Calculated properties

LDA (VWN) predicts that L12 PdCu3 (Pm-3m) (ε_[111] = -3%, uniaxial) has a near-Fermi-level density of states (DOS, window half-width ≈ 0.2 eV) of 0.348 states/eV per atom and a mean magnitude of the group velocity on the Fermi surface of 7.084 10⁵ m/s.
DFT-LDA predicts that Sc2MnAuC (P4/mmm) (remark: not the ground state; doubtful) has a bulk modulus B0 of 160 GPa.
HSE06 hybrid DFT gives CsBrF2 (R-3m) a computed minimum vertical band gap of 4.993 eV, a C11 of 17.09 GPa, a C12 of 9.44 GPa, a C13 of 10.44 GPa, a C33 of 17.39 GPa and a C44 of -0.22 GPa.
evGW0@r2SCAN gives Ca3SiO (Pnma) (pressure: 3 GPa) a computed electronic band gap of 0.81 eV. As measured, Ca3SiO (Pnma) at ambient pressure has a band gap of 0.87 eV (powder, diffuse reflectance).
HSE06 hybrid DFT gives rocksalt cadmium sulphide (Fm-3m) a computed minimum vertical band gap of 2.740 eV. In the lab, CdS (P63mc) shows a band gap of 2.4 eV (295 K).
HSE06 hybrid DFT gives Ti3Ni4 (I4/mmm) an enthalpy of formation of -0.32 eV/atom.
AM05 predicts that Pd2TeSeS2 (P1) (P1-ordered, unlike-pair fraction 67%) has a computed electronic band gap of 0.26 eV.
MACE-MPA-0 (machine-learned potential) gives NaBaPbNbO6 (F-43m) a bulk modulus B0 of 129 GPa.